Simulation summary

formula & space group & system & functional & result & experiment \\
\hline
3C-GaP & - & - & PET-OMAD-S (machine-learned potential) & volume 20.1 Å³ per atom & volume = 20.24 Å³/atom (diffraction) \\
Ni-Co-Pd compound NiCo$_5$Pd$_2$ & No. 156 & biaxially strained by +1.5% in the (0001) plane & r2SCAN meta-GGA & net magnetic moment 1.29 μB per atom & - \\
cubic TiSrO$_3$ & No. 221 & -1% axial strain in the [001] direction & DFT (PBE) & volume 12.2 Å³ per atom & unstrained TiSrO3 (Pm-3m): volume = 11.91 Å³/atom (diffraction) \\
Pd3Pt3GeSi2 & P-6 & - & DFT (PBE) & density 12.70 g/cm³; mean distance to the nearest neighbour 2.500 Å; lattice constant a 6.552 Å; lattice constant c 3.634 Å; mean distance from the Pt site to its 4 nearest neighbours 2.475 Å & - \\